First-principles data

Calculations on a θ-CuAl2(101) slab (space group I4/mcm, no. 140) (9.5 Å film) with WC yield a workfunction of 4.6 eV. Calculations on a neutral S vacancy (V_S) (next to 3 Co and 1 Nb) in Co2NbSbS2 (space group Pmn2_1, no. 31) (24-atom cell) with DFT-PBEsol yield a mean outward displacement of first-shell atoms from the defect site of -0.073 Å and a greatest distance moved by any host atom of 0.136 Å. With mBJ, we obtain for ordered PbHf0.5Ti0.5O3 (space group I4/m, no. 87) a hole conductivity effective mass (directional harmonic mean) of 0.697 m_0. With DFT-PBEsol, we obtain for titanium monosilicide (space group Cmmm, no. 65) a lattice parameter a of 3.615 Å, a cell length b of 4.126 Å, a c of 3.785 Å, a mass per unit volume of 4.468 g/cm^3, an avg. NN distance rNN of 2.617 Å and a shortest nearest-neighbor distance of 2.617 Å. As measured, TiSi (orthorhombic, Pnma) has a density of 4.34 g/cm³ (printed as specific gravity). With PET-OMat-S+D3(BJ) (machine-learned potential), we obtain for a neutral Se vacancy (V_Se) (next to 3 Sn) in PtSnS2Se2 (space group P3m1, no. 156) (24-atom cell, from the pure elements) a defect formation energy of 1.4 eV. With DFT-PBEsol, we obtain for a neutral Se vacancy (V_Se) in Zn3SSeTe (space group P3m1, no. 156) (24-atom cell, from the pure elements) a defect formation energy of 3.4 eV. With HSE06@PBE, we obtain for the (010) surface of SnGe4STe4 (space group Cm) (6.3 Å film) a computed Eg^dir of 1.026 eV. With DFT-PBEsol, we obtain for a Nb2Ta2C3(11-20) slab (space group R3m, no. 160) (6.2 Å film) an average DOS within approximately ±0.2 eV of the Fermi level of 0.710 states/eV per atom. With vdW-DF-cx, we obtain for vanadium on the Hf site in ordered Hf0.5Ti0.5S2 (space group Cmmm, no. 65) (1 in 4) (remark: doubtful: the moment doesn't fit the electron count, so bands are partly filled on this k-mesh) a net magnetic moment of the simulation cell (spin only) of 0.620 μ_B and a maximum site-projected spin moment of 0.561 μ_B. Calculations on In2AlGaAsSb3 (space group Amm2) with PBE+D3(BJ) yield an average volume per atom of 31 Å³ per atom. Calculations on the (010) surface of ZnGeN2 (space group P21/c) (12.7 Å film) with HSE06@PBE yield a computed Eg^dir of 2.917 eV. When bulk ZnGeN2 (Pna21) is measured, the band gap is 3.42 eV (powder). Calculations on a 2D slab of ZrSSe (space group R3m, no. 160) (1 layer) with PBE+D3(BJ) (remark: doubtful) yield an electron affinity χ of 5.7 eV. Calculations on Ti on the In site (Ti_In) (site 4 of 6) in AlIn6P3Sb4 (space group Cm, no. 8) (1 in 18) with DFT-PBEsol yield a net magnetic moment of the simulation cell (spin only) of 1.009 μ_B and a maximum site-projected spin moment of 0.607 μ_B. With Vashishta (force field), we obtain for a zinc-blende indium(III) phosphide(110) slab (space group F-43m, no. 216) (8.3 Å film) a specific surface energy of 0.6 J m⁻². Experimentally, the (110) surface of InP (F-43m) has a surface energy of 0.86 J/m² ((110) face, fracture surface energy). Calculations on a scheelite zirconium orthogermanate(001) slab (7.9 Å film) with DFT-r2SCAN yield an avg. NN distance rNN of 1.833 Å, a separation of the film's two opposite outermost atomic planes of 7.072 Å and a shortest nearest-neighbor distance of 1.777 Å. Calculations on a TaZrCN(11-20) slab (space group R3m, no. 160) (9.6 Å film) with DFT-PBEsol yield an average DOS within approximately ±0.2 eV of the Fermi level of 0.296 states/eV per atom. With PBE+D4, we obtain for an AlGa2As3(11-20) slab (space group P3m1, no. 156) (8.1 Å film) an electron affinity χ of 3.8 eV. Calculations on a neutral Cd interstitial (Cd_i) in ordered Cd0.5Zn0.5S (space group R3m, no. 160) (28-atom cell) with PBE+D4 yield a computed largest gap near EF of 0.804 eV and a computed highest occupied to lowest unoccupied eigenvalue gap of 0.745 eV. Calculations on a 2D slab of BiSb3Te6 (space group Cm, no. 8) (1 layer) with PBE+D3(BJ) yield an electron affinity χ of 4.2 eV. Calculations on the (10-10) surface of CrFe2 (space group P-3m1) (13.7 Å film) with DFT-PBEsol yield an avg. NN distance rNN of 2.367 Å, a separation of the film's two opposite outermost atomic planes of 12.38 Å and a shortest nearest-neighbor distance of 2.310 Å. With vdW-DF-C09, we obtain for a sheet of Hf2ZrS6 (space group C2/m) (2 layers) an IP of 6.2 eV. With revPBE, we obtain for Ni2GeSi (space group Pmc21) (remark: doubtful: it includes the strain energy of another functional's geometry) an enthalpy of formation of -0.3 eV atom⁻¹. With DFT-PBE, we obtain for a Sn2CGe(11-20) slab (space group P3m1, no. 156) (3.9 Å film) a specific surface energy of 0.4 J m⁻². With DFT-PBE, we obtain for the (110) surface of Si3C2Ge (space group C2221) (4.6 Å film) (remark: doubtful: the gap is so narrow that the bands may be crossed or inverted) a computed band gap of 0.0 eV. Calculations on the (100) surface of NbCr3C4 (space group C2/m) (4.8 Å film) with DFT-PBE yield an average DOS within approximately ±0.2 eV of the Fermi level of 0.615 states/eV per atom, a spin polarization near the Fermi level of 34.75 % and a maximum site-projected spin moment of 1.342 μ_B. With PET-OMat-S (machine-learned potential), we obtain for MoSi3C4 (space group P-43m) (remark: not the ground state) an average volume per atom of 11 Å³ per atom. Calculations on VCu3SeS3 (space group R3m, no. 160) with DFT-PBEsol yield a CBM effective mass of 1.60 m_0. Calculations on the neutral H interstitial (H_i) in Nb2W (space group P-3m1, no. 164) (under +1% of biaxial strain in the (0001) plane ({111} on the underlying cubic axes), 27-atom cell) with DFT-PBE yield an average DOS within approximately ±0.4 eV of the Fermi level of 0.842 states/eV per atom. With CHGNet 0.3.0 (machine-learned potential), we obtain for MoV2TiO10 (space group P4mm, no. 99) an arithmetic mean of the Voigt and Reuss shear moduli of 23.51 GPa, a Young's modulus (Voigt–Reuss–Hill average) of 60.72 GPa, an elastic tensor component C11 of 135.1 GPa, an elastic tensor component C12 of 44.63 GPa, an elastic tensor component C13 of 28.19 GPa and an elastic tensor component C33 of 42.51 GPa. With rev-vdW-DF2, we obtain for a L10 PtPd(110) slab (space group P4/mmm, no. 123) (17.5 Å film) a workfunction of 5.7 eV. With PBE+D3(BJ), we obtain for a sheet of CuBr2 (space group C2/m) (2 layers) a workfunction of 5.9 eV. Calculations on Sb on the Si site (Sb_Si) (site 2 of 2) in ordered Sn0.25Si0.25Ge0.5 (space group R3m, no. 160) (1 in 8) with DFT-r2SCAN yield an average DOS within approximately ±0.4 eV of the Fermi level of 0.119 states/eV per atom.